DFT results

## AlPO₄ (P4₂/mmc)
HSE06 results
calculated least direct gap: 5.08 eV

## chalcopyrite CuGaS2 (I-42d)
HSE06 results
calculated least direct gap: 2.15 eV
lab value: band gap 2.43 eV (chalcopyrite)

## LaSc₂N₃ (P1)
r²SCAN results
calculated least direct gap: 0.89 eV

## Y₂Mn₃P₄ (P2₁/m)
r²SCAN+rVV10 results
calculated least direct gap: 0.30 eV

## AlTiTaO6 (P321)
HSE06 results
calculated least direct gap: 4.64 eV
calculated band gap with spin-orbit coupling: 4.60 eV

## tetragonal Na3SbS4 (P-421c)
HSE06 results
calculated least direct gap: 3.17 eV
density: 2.80 g/cm³
energy above competing phases: -10 meV/atom

## CsRbZnSn (Ama2)
HSE06 results
calculated least direct gap: 1.07 eV
calculated band gap with spin-orbit coupling: 1.02 eV

## SrTaVO₆ (P2₁/c)
r²SCAN results
calculated least direct gap: 3.59 eV

## CuHfVO₅ (P2₁/c)
r²SCAN results
calculated least direct gap: 0.62 eV

## chalcopyrite CuAlTe₂
HSE06 results
calculated least direct gap: 2.27 eV
lab value: band gap 2.06 eV

## CuNiHfO4 (P4122)
r²SCAN+U results
calculated least direct gap: 0.54 eV

## Mn₂TiO₆ (P4₂/mnm)
HSE06 results
calculated least direct gap: 1.92 eV